Calculated properties

Calculations on tetragonal LaIr2As2(100) (P4/nmm) (4.3 Å thick) with PET-OMat-S (machine-learned potential) yield a surface energy of 0.86 J/m².
Calculations on Sn substituting for Ge in Ti3VSi2Ge2 (Pmmm) (1 in 8) with PBE yield a substitution energy of 1.01 eV.
With PBE, we obtain for hexagonal Li2Ag3Au3 (P-6m2) a density of states within about 0.4 eV of the Fermi level of 0.270 states/eV per atom.
With PET-OMAD-S (machine-learned potential), we obtain for a neutral vacant Ti site (next to 3 C and 3 N) in trigonal Ti3CN2 (P-3m1) (24-atom supercell, referenced to the pure elements) a formation energy of 5.89 eV.
With MACE-MPA-0 (machine-learned potential), we obtain for monoclinic LuAlGa2O6 (Cm) (remark: doubtful) a bulk modulus of 137 GPa.
Calculations on neutral antisite Si on the Ge sublattice in cubic Si4GeC3 (P-43m) (32 atoms/cell) with PBE (remark: doubtful) yield a density of states within about 0.4 eV of the Fermi level of 0.102 states/eV per atom.
With PBE, we obtain for a neutral P-on-B antisite (3-fold site) in B2NP (P3m1) (36-atom cell) a mean outward shift of the defect site's first shell of neighbours of 0.363 Å and a largest shift of a host atom of 0.368 Å.
Calculations on monoclinic ordered Mg0.5Hg0.25Zn0.25Te (C2) with PBE yield a mean electron effective mass of 0.11 electron masses.
Calculations on a neutral vacant S site (site 1 of 3) in trigonal TiSnS3Se (P3m1) (24 atoms/cell) with PBE+D3(BJ) yield a net spin moment of the cell of 1.936 μB and a largest spin moment on one atom of 0.430 μB.
Calculations on orthorhombic ordered CsAuBr1.5Cl1.5(110) (Fmm2) (16.1 Å thick) with vdW-DF2 (remark: doubtful: it includes the strain energy of another functional's geometry) yield a surface energy of 0.22 J/m².
With PBEsol, we obtain for Hg2PbSn (Cmmm) a volume of 26.0 Å³ per atom.
Calculations on monoclinic SnGe2N4(010) (P21/m) (8.0 Å thick) with PBEsol+D3(BJ) yield an electron affinity of 5.54 eV.
With PET-OMAD-S (machine-learned potential), we obtain for trigonal ZrNbCN(11-20) (P3m1) (6.2 Å thick) a surface energy of 3.00 J/m².
With HSE06@PBE, we obtain for the (100) surface of Lu2Si3N4O3 (P-421m) (11.4 Å film) a calculated smallest direct gap of 2.700 eV.
With PBEsol, we obtain for the (010) surface of Zr2PtNi (Amm2) (5.1 Å film) a density of states within about 0.2 eV of the Fermi level of 0.767 states/eV per atom.
Calculations on orthorhombic ordered W0.5Mo0.5Se2 (Pmmn) with HSE06 yield a calculated band gap of 1.30 eV. As measured, W0.5Mo0.5Se2 (monolayer, P63/mmc) has an optical gap of 1.57 eV (monolayer, 300 K, photoluminescence).